DFT results

PbZnO₂ [P4mm] / SCAN / calculated E_gap 1.8 eV
AlGa₅As₆ [P3m1], +0.8% strain applied along the [1-100] axis / HSE06@PBE / calculated E_gap 0.9 eV
tetragonal PbTiO3 [P4mm], +3.6% biaxial strain in the (100) plane / GW (G0W0@PBE) / calculated E_gap 3.3 eV
Co₂IrTa [P4/mmm] / r2SCAN / calculated E_gap 0.0 eV
CuPt-ordered In₀.₅Ga₀.₅P / GW (G0W0@PBE) / calculated E_gap 1.5 eV [lab value: band gap = 1.85 eV (CuPt-ordered, 298 K, ordered alloy, smallest gap observed)]
SnZrBa₂O₆ [P4/mmm], +0.5% strain applied along the [100] axis / HSE06@PBE / calculated E_gap 3.9 eV [lab value: unstrained BaZr0.5Sn0.5O3 (alloy, Pm-3m): band gap = 4.2 eV (UV-vis diffuse reflectance at room temperature)]
Cd₂AsCl [P3m1], (0001) biaxial strain, ε = -2.4% / PW91 / calculated E_gap 0.0 eV
InNa₅Se₂S₂ [P2₁], +1% strain applied along the [001] axis / LDA / calculated E_gap 1.5 eV